First-principles data

zirconium trichloride [P6$_3$/mcm]
functional: r2SCAN+D4
volume: 27.1 Å³ per atom
measured: ZrCl3 (C2/m): volume = 40.84 Å³/atom (diffraction)

fergusonite yttrium niobate [C2/c]
functional: PBE
volume: 12.6 Å³ per atom
measured: volume = 12.36 Å³/atom (diffraction)

InAg$_3$Cs$_4$Te$_4$Cl$_2$ [C222]
functional: r2SCAN
volume: 35.3 Å³ per atom

CrCoNaF$_6$ [Pc]
functional: PBE
volume: 12.8 Å³ per atom